Calculated properties

Within B3LYP, Sr2CdGe2OS6 (P-421m) is found to have a computed Eg (direct) of 3.73 eV. In the lab, it shows a band gap of 2.95 eV (optical).

Within r²SCAN0, CdGeP2 chalcopyrite (structure from r2SCAN relaxation) is found to have a computed Eg (direct) of 2.52 eV. When it is measured, the band gap is 1.8 eV (chalcopyrite, 298 K).